CuPt2Co in Pmmm was studied in r2SCAN, where its density of states within about 0.4 eV of the Fermi level equals 0.602 states/eV per atom, its spin polarisation near the Fermi level equals -41.21 % and its largest spin moment on one atom equals 2.228 μB.
a hexagonal close-packed zirconium(11-20) slab (thickness t = 4.8 Å) was studied in PBEsol, where its density of states within about 0.4 eV of the Fermi level equals 1.662 states/eV per atom.
Within PBE, S substituting for As in Rb3As in P63/mmc (1 in 6) is found to have a density of states within about 0.4 eV of the Fermi level of 0.146 states/eV per atom.
ZrNbBa2O6 in P4/mmm was studied in PBEsol, where its density of states within about 0.4 eV of the Fermi level equals 0.202 states/eV per atom.
TiV2Hf2N5 in Immm was studied in PBEsol, where its density of states within about 0.4 eV of the Fermi level equals 0.591 states/eV per atom.
HfWS4 in P-6m2 was studied in r²SCAN+D3(BJ) (remark: doubtful), where its density of states within about 0.4 eV of the Fermi level equals 0.131 states/eV per atom.
Within r²SCAN+rVV10+SOC, YTh3 in Pm-3m is found to have a density of states within about 0.4 eV of the Fermi level of 1.438 states/eV per atom.
Within r²SCAN+rVV10, Ga substituting for Ge (next to 3 Ge and 1 Si) in Ge5SiC2 in P3m1 (1 in 20) is found to have a density of states within about 0.4 eV of the Fermi level of 0.125 states/eV per atom.
HfSi5C4Ge2 in Pmm2 was studied in GFN1-xTB (tight binding), where its density of states within about 0.4 eV of the Fermi level equals 0.065 states/eV per atom.
Within PBEsol, an ultrathin sheet of Mo2NbTaSe8 (remark: doubtful) is found to have a density of states within about 0.4 eV of the Fermi level of 0.528 states/eV per atom.
Si_Mo^0 in Cr3Si-type trimolybdenum silicide (simulation box of 32 atoms) was studied in MS2, where its density of states within about 0.4 eV of the Fermi level equals 0.485 states/eV per atom.
Within PBE, body-centered cubic gold is found to have a density of states within about 0.4 eV of the Fermi level of 0.289 states/eV per atom, a Drude plasma energy (mean over directions) of 8.995 eV and a resistivity times mean free path, ρλ (mean over directions) of 8.460 10⁻¹⁶ Ω m². In experiments on Au (Fm-3m), the plasma energy is 8.45 eV (Drude fit to optical data).